First-principles data

MoNb2Zn [P4/mmm], (110) facet, 4.6 Å film by DFT (r2SCAN) → average nearest-neighbor distance 2.607 Å, slab thickness d between the centres of the outermost atoms 2.981 Å, shortest interatomic distance d_min 2.536 Å
α-Cu3V2O8 [P-1], Ru substituting for Cu (5-fold site), 1 in 6 by hybrid DFT (HSE06) (remark: doubtful) → calculated widest DOS gap near the Fermi level EF 1.196 eV [experimental value: undoped Cu3V2O8 (P-1): band gap 2.18 eV (powder, diffuse reflectance)]